Comparing methods with experiment: volume

ZrRhGe2 (Pbam)
- calculated, r²SCAN: 16.46 Å³/atom
- measured: 16.56 Å³/atom (diffraction)

Lu2Cu2O5 (Pna21)
- calculated, r²SCAN: 12.47 Å³/atom
- calculated, HSE: 12.6 Å³/atom
- calculated, r²SCAN+U: 12.48 Å³/atom
- calculated, r²SCAN+U+rVV10: 12.33 Å³/atom
- measured: 12.50 Å³/atom (diffraction)

CsGdCdTe3 (Cmcm)
- calculated, PBE+U: 39.73 Å³/atom
- calculated, GGA-PBE: 39.68 Å³/atom
- calculated, r²SCAN+rVV10: 37.3 Å³/atom
- measured: 37.29 Å³/atom (293 K, diffraction)

K3LaP2S8 (P21/c)
- calculated, r²SCAN+rVV10: 25.97 Å³/atom
- measured: 26.36 Å³/atom (168 K, diffraction)

C8H7BrO2 (P21)
- calculated, r²SCAN+rVV10: 10.23 Å³/atom
- measured: 11.03 Å³/atom (298 K, diffraction)

TbCoO3 (Pnma)
- calculated, GGA-PBE: 10.57 Å³/atom
- calculated, PBE+U: 10.55 Å³/atom
- calculated, r²SCAN: 10.27 Å³/atom
- calculated, r²SCANh: 10.18 Å³/atom
- calculated, GGA-PBEsol: 10.16 Å³/atom
- measured: 10.42 Å³/atom (diffraction)

K2Al(SO4)F3 (Pbcn)
- calculated, r²SCAN: 14.06 Å³/atom
- measured: 13.97 Å³/atom (diffraction)

Mn3(PO4)2 (P21/c)
- calculated, PBE+U: 12.55 Å³/atom
- calculated, r²SCAN+rVV10: 11.78 Å³/atom
- calculated, HSE: 12.36 Å³/atom
- calculated, r²SCAN+U: 12.08 Å³/atom
- measured: 12.00 Å³/atom (diffraction)